First-principles data

Compound, Symmetry, Theory, E_em(Mn²⁺) [eV]
monoclinic Mg4O5Zn, C2/c, "a hybrid's calculation of manganese's light (HSE06 ΔSCF on r2SCAN+U's structure, scaled to measurement)", 1.65